First-principles data

As measured, NaNbO3 (R-3) has a volume of 12.83 Å³/atom (diffraction). We ran DFT (PBEsol) on ilmenite-type NaNbO3 [R-3] and found that its average volume per atom is 13.0 Å^3/atom.
When ordered Mg0.625Cd0.375S [No. 81] is calculated with SevenNet-0 (machine-learned potential), the VRH shear modulus G is 19.43 GPa, the VRH Young's modulus is 52.02 GPa, the stiffness matrix element C11 is 68.53 GPa, the stiffness matrix element C12 is 46.28 GPa, the stiffness matrix element C13 is 46.40 GPa and the stiffness matrix element C33 is 68.90 GPa.
When Zr2AlBiTe2 [No. 115] is calculated with MACE-MPA-0 (machine-learned potential) (remark: without LO-TO splitting), the highest-frequency Γ mode without LO–TO splitting is 233 cm^-1.
When ordered AgCl0.5I0.5 [No. 156] is calculated with DFT (PBEsol) (remark: doubtful), the average high-frequency dielectric constant is 4.985.
When HfSSe [P-3m1] is calculated with HSE06 hybrid DFT, the calculated direct gap Eg,dir is 1.831 eV.
When Mg2Zn3O5 [R3m] (at 8 GPa) is calculated with mBJ, the hole effective mass (harmonic mean over directions) is 1.404 m₀.
We ran DFT (PBE) on InAuSb2 [No. 156] (remark: without LO-TO splitting) and found that its highest-frequency Γ mode without LO–TO splitting is 160 cm^-1.
When AgBaLaTeO6 [No. 216] is calculated with r2SCAN+D4, the frequency of the lowest Γ-point optical mode (negative values denote imaginary frequencies) is -238.3 cm^-1.
When Al2Te3 [No. 146] (+3% shear deformation between [1-100] and [0001]) is calculated with DFT (PBE), the mean NN distance is 2.601 angstrom, the minimum first-shell distance around Te is 2.537 angstrom and the maximum first-shell bond length around tellurium is 3.018 angstrom.
Measurements on Sr2ZnN2 (I4/mmm) find a volume of 19.24 Å³/atom (diffraction). When Sr2ZnN2 [No. 139] is calculated with SevenNet-0 (machine-learned potential), the average volume per atom is 19.5 Å^3/atom.
When Mg2LaNi9 [No. 166] is calculated with DFT (PBEsol), the average volume per atom is 13.2 Å^3/atom.
When a two-dimensional crystal of Fe2AsI is calculated with PW91, the magnetic moment is 1.20 μB per atom.
We ran DFT (PBE) on Co2Si [No. 225] (spins antiparallel between neighbouring (110) planes) (remark: doubtful) and found that its near-Fermi-level density of states (DOS, window half-width ≈ 0.4 eV) is 1.288 states/eV per atom.
When GeSiO4 [Cmmm] (-1% uniaxial strain along [100]) is calculated with DFT (PBEsol), the strain energy per atom is 1.506 meV atom⁻¹ and the uniaxial stress (tension positive) is -5.107 GPa.
We ran SCAN on polar orthorhombic HfO2 [No. 29] (under biaxial strain of +2% in the (001) plane) and found that its me* is 1.92 m₀.
We ran DFT (PBEsol) on ordered Hf0.25Zr0.75O2 [No. 25] (remark: doubtful) and found that its hole effective mass (harmonic mean over directions) is 1.721 m₀.
As measured, BeO (P63mc) has a volume of 6.90 Å³/atom (diffraction). We ran PET-OMAD-S (machine-learned potential) on bromellite (BeO) and found that its average volume per atom is 6.9 Å^3/atom.
When In2AlAs2P [No. 156] (at 3 GPa) is calculated with DFT-LDA, the average volume per atom is 23.9 Å^3/atom.
When PbGeTe2 [R3m] is calculated with MACE-MPA-0 (machine-learned potential), the heat of formation is -0.24 eV atom⁻¹.
When HfV3O8 [Pmmm] (+4.5% biaxial strain in the (001) plane, other dimensions held) is calculated with DFT (PBEsol), the mean NN distance is 1.996 angstrom, the minimum first-shell distance around V is 1.944 angstrom and the maximum first-shell bond length around vanadium is 2.126 angstrom.
We ran r2SCAN+rVV10 on Ge2SSe [Pm] and found that its heat of formation is -0.27 eV atom⁻¹.
We ran MACE-MPA-0 (machine-learned potential) on TiTaVSi6 [No. 3] and found that its B0 is 197 GPa.
We ran DFT (PBEsol) on HfSiGe2 [No. 115] (remark: without LO-TO splitting) and found that its highest-frequency Γ mode without LO–TO splitting is 330 cm^-1.
When LaZrAl8 [No. 12] is calculated with TPSS, the near-Fermi-level density of states (DOS, window half-width ≈ 0.2 eV) is 0.534 states/eV per atom.